Simulation summary

tetragonal Sc₃RhNi₂ (P4/mmm) was studied in PET-OMat-S (machine-learned potential), where its lowest zone-centre optic mode frequency (negative when imaginary) equals 89.19 cm⁻¹.
Within OFR2, monoclinic ordered TaTe₀.₇₅S₁.₂₅ (Pm) (remark: doubtful: it includes the strain energy of another functional's geometry) is found to have a mixing energy relative to TaS₂ and TaTe₂ in the R3m structure of 7.477 meV/atom.
Within HSE06, I substituting for Br (I(Br)) (site 2 of 3) in monoclinic K₂TeBr₆ (P2₁/c) (on 1 of 24 sublattice sites) is found to have a calculated widest band gap in the vicinity of the Fermi level of 3.006 eV and a calculated energy gap between occupied and unoccupied states of 3.006 eV. In the lab, undoped K2TeBr6 (P21/c) shows an optical gap of 2.17 eV (optical).
Within r2SCAN, orthorhombic FeCoGe₄ (Cmmm) is found to have a magnetization M of 0.17 μB/atom.